According to PET-OMat-S (machine-learned potential), YHo₃N₄ in No. 221 has a formation energy of -1.80 eV/atom. According to PBE, the (110) facet of RuNiAl₃ in No. 107 (8.7 Å slab) has a work function of 4.58 eV. At the PBEsol level, ordered In₀.₂₅Ga₀.₇₅N in No. 156 shows a lattice constant a of 3.266 Å and a lattice constant c of 10.72 Å. According to PBEsol, the (0001) facet of rhombohedral antimony (7.4 Å slab) has a mean distance to the nearest neighbour of 2.921 Å, a distance between the film's outermost nuclei of 5.225 Å and a shortest distance between two atoms of 2.921 Å. At the PBEsol level, the (11-20) surface of InAlS3 in R3c (12.7 Å film) shows an electron affinity of 4.96 eV. According to r2SCAN, the (010) facet of YScIn₂N₄ in No. 8 (5.0 Å slab) (remark: doubtful: it includes the strain energy of another functional's geometry) has a surface energy of 2.33 J/m2. According to PBE+D3(BJ), HfSeS in No. 10 has a volume of 23.1 Å³/atom. According to SevenNet-l3i5 (machine-learned potential), Cd5SSe4 in R3m has a bulk modulus of 46 GPa. At the PBE level, the (100) facet of CoNiAl₂ in No. 4 (13.8 Å slab) shows a density of states within about 0.2 eV of the Fermi level of 0.691 states/eV per atom. According to optB88-vdW, a P substitutional on O in rutile germanium dioxide (sublattice concentration 1/16) has a net spin moment of the cell of 0.969 μB and a largest spin moment on one atom of 0.654 μB. At the PBE level, Re₂MoO₉ in No. 65 (remark: doubtful) shows a density of states within about 0.4 eV of the Fermi level of 0.303 states/eV per atom. At the PET-OMAD-S (machine-learned potential) level, a Ga substitutional on Si in HfSiC₂ in No. 186 (biaxially strained by +0.8% in the ordered crystal's own (0001) plane, 1 out of 8) shows a substitution energy of 1.38 eV. According to PBEsol, HfSnSi₂O₈ in No. 71 (remark: doubtful: the cell and its end members may not have kept one structure) has an energy of mixing from SnSiO4 and HfSiO4 in the Cmmm structure of 6.900 meV/atom. At the HSE06@PBE level, the (11-20) surface of Cs2HF in R-3m (6.5 Å film) shows an ionization energy of 3.86 eV. At the PW91 level, silver aluminum telluride (AgAlTe₂) in No. 122 shows a formation energy of -0.35 eV/atom. At the PBE level, the (100) facet of NiAl₅ in No. 12 (20.0 Å slab) shows a mean distance to the nearest neighbour of 2.619 Å, a distance between the film's outermost nuclei of 18.17 Å and a shortest distance between two atoms of 2.534 Å. At the HSEsol level, the (110) facet of ordered PbS₀.₅Se₀.₅ in No. 123 (9.0 Å slab) shows a computed smallest direct gap of 1.054 eV. Measurements on bulk PbS0.5Se0.5 (alloy, Fm-3m) find a band gap of 0.33 eV (300 K). At the RPBE level, neutral As on the Al site (next to 4 As) in Al₃PAs₂ in No. 119 (54-atom supercell, elemental reference states) (remark: doubtful: it includes the strain energy of another functional's geometry) shows a formation energy of 2.53 eV. According to PBE+D3, the (112̄0) facet of zinc silicon nitride (ZnSiN₂) in No. 156 (9.1 Å slab) has an ionization energy of 5.11 eV. According to PBEsol, a neutral Sb vacancy (next to 1 Al and 3 Ga) in GaAlSb2 in R3m (28-atom cell) has a mean outward shift of the defect site's first shell of neighbours of -0.319 Å and a largest shift of a host atom of 0.824 Å. At the PBEsol level, the (112̄0) facet of rhombohedral germanium telluride (8.4 Å slab) shows a computed smallest direct gap of 0.802 eV. At the PBE0@PBE level, the (100) facet of t-zirconia (3.6 Å slab) shows an ionization energy of 7.68 eV. At the PBEsol level, In₂AlSbAs₂ in No. 156 shows a lattice constant a of 4.311 Å and a lattice constant c of 10.59 Å. According to MACE-MPA-0 (machine-learned potential), a Sn substitutional on Nb (site 2 of 2) in ordered Ta₀.₂₅Nb₀.₇₅N in No. 187 (sublattice concentration 1/12) has a substitution energy of 4.85 eV.